Compound & Symmetry & Case & Theory & Result & expt. \\
\hline
disilver sulfide & Cmcm & under biaxial strain of -2.4% in the (100) plane & DFT (PBE) & cell volume per atom 20.3 Å3/atom & unstrained Ag2S (P21/c): volume = 18.93 Å³/atom (diffraction) \\
Sn₃S₂Se & P3̄m1 & - & DFT (r2SCAN) & lowest zone-center optical phonon frequency (negative if imaginary) -63.27 cm^-1 & - \\
Ge₃Si₃N₈ & P6̄ & (0001) plane strained biaxially by +1.5%, remaining dimensions unchanged & DFT (PBE) & average nearest-neighbor distance 1.791 Å; shortest N–X distance (X in the first shell) 1.761 Å; maximum first-shell N–neighbour separation r_max 1.892 Å & - \\
LaBiAl2O6 & R32 & - & AM05 & direction-averaged hole mass mh (harmonic mean) 1.851 m_e & - \\